According to DFT (r2SCAN), Br2Ge3I2Te (C2) has a formation energy from the elements of -0.32 eV/atom.
According to DFT (r2SCAN), Al2NiPt2Sr (Cmmm) has a formation energy from the elements of -0.91 eV/atom.
According to DFT (r2SCAN), P3Pt4SiSr4 (R3) has a formation energy from the elements of -1.21 eV/atom.
At the DFT (r2SCAN) level, CoSbTe (P213) shows a formation energy from the elements of -0.14 eV/atom.
According to r2SCAN+D4, AgAsCl2Hg2 (I-42d) has a formation energy from the elements of -0.45 eV/atom.
At the DFT (r2SCAN) level, chromium(III) carbodiimide (R-3c) shows a formation energy from the elements of -0.27 eV/atom.
At the hybrid DFT (HSE06) level, CIn2O5 (Cmcm) shows a formation energy from the elements of -1.43 eV/atom.
According to DFT (r2SCAN), NaBCl4 (I41/a) has a formation energy from the elements of -1.39 eV/atom.
At the r2SCAN+rVV10 level, palladium(IV) oxide (P63mc) shows a formation energy from the elements of -0.47 eV/atom.
At the DFT (PBE) level, GaMgPtSc (F-43m) shows a formation energy from the elements of -0.70 eV/atom.
At the DFT (PBE) level, SrPb2AcO6 (Imm2) shows a formation energy from the elements of -1.89 eV/atom.
At the r2SCAN+rVV10 level, CsPZn (P-6m2) shows a formation energy from the elements of -0.55 eV/atom.
At the DFT (r2SCAN) level, LiNa5O2Se (P4/mmm) shows a formation energy from the elements of -1.39 eV/atom.
At the DFT (r2SCAN) level, BaNb4O10 (Pmm2) shows a formation energy from the elements of -2.92 eV/atom.
At the r2SCAN+rVV10 level, Br6FGe2Y (P-6m2) shows a formation energy from the elements of -1.26 eV/atom.
According to DFT (PBEsol), Se4Y5 (I4/m) has a formation energy from the elements of -1.63 eV/atom.
At the DFT (r2SCAN) level, Sr4Ga5Al3O16 (P1) shows a formation energy from the elements of -2.78 eV/atom.
At the DFT (r2SCAN) level, sodium metaniobate (R3c) shows a formation energy from the elements of -2.74 eV/atom. Experiment gives NaNbO3 (rhombic, Pbcm) a formation enthalpy of -1325 kJ/mol (298 K).
According to r2SCAN+rVV10, Br2PY2 (R-3m) has a formation energy from the elements of -2.04 eV/atom.
According to HSE06+D3, BaH2Si4 (P-3m1) has a formation energy from the elements of -0.06 eV/atom.
At the DFT (r2SCAN) level, AlBBe (F-43m) shows a formation energy from the elements of -0.09 eV/atom.
At the DFT (r2SCAN) level, GeO5PbTi (C2/c) shows a formation energy from the elements of -2.27 eV/atom.
According to DFT (r2SCAN), Ti4RhN2 (I4/mmm) has a formation energy from the elements of -1.39 eV/atom.
According to DFT (r2SCAN), PdAu2 (Cmcm) has a formation energy from the elements of -0.10 eV/atom.
At the r2SCAN+rVV10 level, Ge2SeBr2 (Cm) shows a formation energy from the elements of -0.38 eV/atom.
According to DFT (r2SCAN), LiGa2Al2 (Cmmm) has a formation energy from the elements of -0.10 eV/atom.
According to DFT (r2SCAN), AuLiMg2 (F-43m) has a formation energy from the elements of -0.36 eV/atom.
At the DFT (r2SCAN) level, ThZn4 (I4/mmm) shows a formation energy from the elements of -0.34 eV/atom.
At the r2SCAN+rVV10 level, AlBaGe (P-6m2) shows a formation energy from the elements of -0.59 eV/atom.
At the DFT (r2SCAN) level, scheelite-type rubidium perrhenate shows a formation energy from the elements of -2.05 eV/atom. Experiment gives it a formation enthalpy of -1103 kJ/mol, or -1.905 eV/atom (evaluated thermochemical data).
At the DFT (r2SCAN) level, Heusler HfPd2Sn shows a formation energy from the elements of -0.71 eV/atom.
At the r2SCAN+rVV10 level, K4Po3 (P63/mmc) shows a formation energy from the elements of -0.91 eV/atom.